Calculations on ScBiO4 (Cmmm) (at 2 GPa) with hybrid DFT (HSE06) yield a lattice constant a of 6.682 Å, a lattice constant b of 6.940 Å, a lattice constant c of 3.256 Å, a density of 6.991 g/cm³, a mean distance to the nearest neighbour of 2.070 Å and a shortest distance from O to its first shell of neighbours of 2.035 Å.
With rMS-RPBEl, we obtain for Lu$_2$C (P-3m1) (lattice parameters set to Sc$_2$C values) a density of states within about 0.2 eV of the Fermi level of 0.668 states/eV per atom and a mean Fermi velocity of 2.308 10⁵ m/s.
With MACE-MPA-0 (machine-learned potential), we obtain for RuNiCu$_3$Al$_5$ (P4mm) a volume of 13 Å³ per atom.
With DFT (r2SCAN), we obtain for 84R-silicon carbide a volume of 10 Å³ per atom. As measured, it has a volume of 10.35 Å³/atom (diffraction).
Calculations on CdZnSe$_2$ (P3m1) with PBEsol+D3(BJ) (remark: doubtful: it includes the strain energy of another functional's geometry) yield an energy of formation of -0.5 eV per atom.
With DFT (PBEsol), we obtain for YPdAl$_5$ (P4/mmm) (uniaxial strain ε = -1% along [100]) a density of states within about 0.2 eV of the Fermi level of 0.314 states/eV per atom, an energy relative to the unstrained cell of 1.022 meV/atom and a uniaxial stress, positive in tension of -1.814 GPa.
Calculations on Ru$_8$Cu (I4/mmm) with HSE12 yield a volume of 13 Å³ per atom.
Calculations on Sr$_4$Sn$_3$O$_{10}$ (I4/mmm) with MACE-MPA-0 (machine-learned potential) yield a bulk modulus of 130 GPa.
Calculations on Sn$_3$Bi$_4$ (P-43m) (under 2 GPa pressure) with DFT (r2SCAN) yield a calculated smallest direct gap of 0.389 eV.
Calculations on CeMnCuGe$_2$ (I-4m2) with MACE-MPA-0 (machine-learned potential) yield an energy of formation of -0.5 eV per atom.
With hybrid DFT (HSE06), we obtain for LaMnSbO$_6$ (P312) (under 6 GPa pressure) (remark: doubtful) a hole mass (harmonic mean over directions) of 2.696 m_e.
With DFT (r2SCAN), we obtain for CuAl2-type diiron boride a density of states within about 0.2 eV of the Fermi level of 0.473 states/eV per atom, a spin polarisation near the Fermi level of -52.63 % and a largest spin moment on one atom of 2.440 μB. Measurements on it find an ordered moment of 1.9 μB (tetragonal CuAl2-type, for Fe).
With TASK, we obtain for SiGe (P-6m2) a hole mass (harmonic mean over directions) of 0.199 m_e.
Calculations on C6F4I2 (P21/c) (at 2 GPa) with rVV10 yield a volume of 16 Å³ per atom. In the lab, C6F4I2 (P21/c) at ambient pressure shows a volume of 17.39 Å³/atom (180 K, diffraction).
Calculations on Ca$_2$TiSe$_4$ (Cmmm) with AM05 yield a calculated smallest direct gap of 0.374 eV.
Calculations on Fe2ZnSn4 (R-3m) with DFT (r2SCAN) (remark: not the ground state) yield a net moment of 0.6 μB per atom.